orthorhombic Sn<sub>4</sub>Cu<sub>3</sub>MgCa<sub>2</sub> [C222, no. 21] by PBEsol -> lattice parameter along the a axis 6.136 Å, lattice parameter b 6.161 Å, c-axis lattice parameter 11.45 Å
bridgmanite (magnesium metasilicate), H-for-O substitution (4-fold site), 1-in-24 replacement by vdW-DF2 -> total spin moment per cell 1 Bohr magnetons, largest local magnetic moment (spin contribution) 0.171 Bohr magnetons
2H beta-gallium selenide, Pd-for-Ga substitution, 1-in-16 replacement by HSE06+D3(BJ) (remark: doubtful: a missing or small moment may come from starting with too little spin, or none) -> calculated maximum gap around the Fermi energy 0.659 eV, total spin moment per cell 0.000 Bohr magnetons, largest local magnetic moment (spin contribution) 0.000 Bohr magnetons; vs experiment: undoped GaSe (P63/mmc): band gap = 2.0 eV
Cd3Zn2Te5 [Cm] by PET-OMAD-S (machine-learned potential) -> E<sub>form</sub> -0.38 eV atom⁻¹
rhombohedral potassium niobate [R3m, no. 160], Pb-for-Nb substitution, 1-in-7 replacement by MACE-MPA-0 (machine-learned potential) -> ΔE<sub>sub</sub> 7.62 eV
tetragonal FeMo<sub>2</sub>Ta<sub>3</sub> (110) [P4/mmm, no. 123], film thickness 8.9 Å by HISS -> work function Φ 4.82 eV
trigonal In<sub>3</sub>FeSc<sub>3</sub>Ge<sub>2</sub> [P31m, no. 157], neutral In antisite on the Sc site, 27 atoms per supercell by PBEsol -> DOS within ~0.4 eV of E<sub>F</sub> 0.511 states/eV per atom
monoclinic MnAsS<sub>4</sub> [C2/m, no. 12], 2D form, 2-layer stack by r2SCAN+rVV10 -> cleavage energy E<sub>cl</sub> 0.33 J/m^2
orthorhombic SnPtS (100) [Pca2<sub>1</sub>, no. 29], film thickness 9.2 Å by PBEsol (remark: doubtful: the gap is so narrow that the bands may be crossed or inverted) -> calculated minimum direct energy gap 0.288 eV
monoclinic Ga<sub>2</sub>In<sub>5</sub>As<sub>3</sub>Sb<sub>4</sub> [Cm, no. 8], Zn-for-Ga substitution (next to 1 As and 3 Sb), 1-in-6 replacement by r²SCAN (remark: doubtful) -> ΔE<sub>sub</sub> 0.42 eV
rhombohedral NiV<sub>2</sub>TiSi<sub>2</sub> (11-20) [R-3m, no. 166], film thickness 7.4 Å by LDA (remark: doubtful: it includes the strain energy of another functional's geometry) -> surface energy γ 1.65 J/m^2
tetragonal In<sub>2</sub>Ir (101) [I4/mcm, no. 140], film thickness 8.5 Å by r2SCAN+rVV10 -> surface energy γ 1.13 J/m^2